Computed values

- trigonal CaMg2N2(10-11)/rhombohedral CdCN2(01-12) interface: r2SCAN+rVV10 with HSE06 band edges valence band offset (CaMg2N2 relative to CdCN2) 0.631 eV, conduction band offset (CaMg2N2 relative to CdCN2) 0.340 eV
- fcc Ag(100)/rhombohedral Al2O3(0001), lattice match 4: r2SCAN+rVV10 (remark: this method failed a lab check: work of separation) separation work 0.955 J m⁻²
- Co3CuSi8 [Pm-3m]: DFT-r2SCAN mean atomic volume 12.8 Å³ per atom
- AlxGa1−xN (x = 0.1875)/InxAl1−xN (x = 0.0625) heterostructure on a (0001) Al0.1875Ga0.8125N substrate: HSE06 with spin–orbit coupling conduction band offset (In0.0625Al0.9375N relative to Al0.1875Ga0.8125N) 0.744 eV, theoretical band gap of Al0.1875Ga0.8125N 3.60 eV, theoretical band gap of In0.0625Al0.9375N 4.81 eV
- trigonal Ta2C(0001)/4H SiC(0001)A: r2SCAN+rVV10 (remark: this method failed a lab check: work of separation) separation work 5.52 J m⁻²
- Pbcn FeAl3Si2(001) on Imma Zn2SnO4(001) [spinel (100)]: r2SCAN+rVV10 with HSE06 band edges (remark: this method failed a lab check: a barrier's change between two metals on one substrate) n-SBH -0.111 eV, p-SBH 2.93 eV
- WSSe/PdSe2 heterobilayer: HSE06 with r2SCAN's spin-orbit shift theoretical band gap of PdSe2 2.25 eV, theoretical band gap of WSSe 1.90 eV
- HfTi3O [Pm-3m]: DFT-PBEsol density 7.69 g/cm^3, E_compound − E_competing phases 75 meV atom⁻¹, total density of states (TDOS) at EF 0.71 per eV per atom
- hexagonal Mg(10-10)/rock-salt MgO(100): r2SCAN+rVV10 shortest film–substrate distance 2.20 angstrom, interfacial dipole shift 1.61 eV
- trigonal HfS2(0001)/trigonal ZrS2(0001) interface: r2SCAN+rVV10 with HSE06 band edges valence band offset (HfS2 relative to ZrS2) -0.0513 eV, conduction band offset (HfS2 relative to ZrS2) 0.124 eV
- β-AlxIn1−xGaO3 (x = 0.75)/β-(AlxGa1−x)2O3 (x = 0.75) heterostructure on a (010) β-Al0.5Ga1.5O3 substrate: a dielectric-dependent hybrid with spin–orbit coupling (remark: this method failed a lab check: barrier for holes) valence band offset (β-Al0.75In0.25GaO3 relative to β-Al1.5Ga0.5O3) 0.185 eV
- fcc Cu(110)/monoclinic NbSb2(20-1): r2SCAN+rVV10 separation work 2.24 J m⁻², shortest film–substrate distance 2.47 angstrom, work function of Cu minus that of NbSb2 -0.282 eV
- hexagonal Co(0001)/orthorhombic SrCO3(100): r2SCAN+rVV10 shortest film–substrate distance 2.12 angstrom, interfacial dipole shift 1.43 eV
- cubic CoSi(111) on tetragonal ZrO2(101), lattice match 2: r2SCAN+rVV10 with HSE06 band edges (remark: this method failed a lab check: a barrier's change between two metals on one substrate) n-SBH 1.79 eV, p-SBH 3.91 eV
- Ti2SnO [P6_3/mmc], partner: Al(111): r2SCAN+rVV10 r2SCAN+rVV10 work of adhesion Wad with Al(111) 1.18 J m⁻², Wad/W_coh with Al(111) (r²SCAN+rVV10) 0.54, excess energy per unit area of the interface with aluminum (111) at the r²SCAN+rVV10 level 1.22 J m⁻²
- P63/mmc Er(0001) on Fm-3m Cs2SnCl6(111): r2SCAN+rVV10 (remark: this method failed a lab check: work of separation) separation work 2.35 J m⁻²
- cubic NaCl(100)/monoclinic Bi2In4S9(100): r2SCAN+rVV10 separation work 0.182 J m⁻², shortest film–substrate distance 2.87 angstrom, interfacial dipole shift -0.972 eV
- Fddd TiGe2(010) on R-3m Ba3As2O8(0001): r2SCAN+rVV10 with HSE06 band edges (remark: this method failed a lab check: a barrier's change between two metals on one substrate) n-SBH 4.15 eV, p-SBH 2.12 eV
- sulvanite-type Cu3VSe4(110)/hexagonal WS2(0001): r2SCAN+rVV10 separation work 0.401 J m⁻², shortest film–substrate distance 2.20 angstrom, interfacial dipole shift 0.388 eV
- rutile RuO2(100)/bcc Mo(110), lattice match 2: r2SCAN+rVV10 separation work 4.88 J m⁻², shortest film–substrate distance 2.04 angstrom, work function of RuO2 minus that of Mo 1.11 eV
- CuMg2AlS4 [Pmn2_1]: DFT-r2SCAN G 26 GPa, Young's modulus 69 GPa
- c-boron nitride: DFT-r2SCAN E_form -1.32 eV/atom [measured: formation enthalpy -266.9 kJ/mol (powder, 298.15 K, fluorine bomb calorimetry)]
- In0.5Ga0.5As0.0625Sb0.9375/In0.0625Al0.25Ga0.6875Sb on In0.125Al0.875Sb(001): HSE06 with spin–orbit coupling conduction band offset (In0.0625Al0.25Ga0.6875Sb relative to In0.5Ga0.5As0.0625Sb0.9375) 0.332 eV, valence band offset (In0.5Ga0.5As0.0625Sb0.9375 relative to In0.0625Al0.25Ga0.6875Sb) 0.122 eV, theoretical band gap of In0.5Ga0.5As0.0625Sb0.9375 0.239 eV, theoretical band gap of In0.0625Al0.25Ga0.6875Sb 0.693 eV
- MgAl2O4 spinel [Fd-3m]: DFT-r2SCAN −ΔE_rxn with solid Ni 0.00 eV per Ni atom, first-step nickel uptake by weight of starting material 0.0 %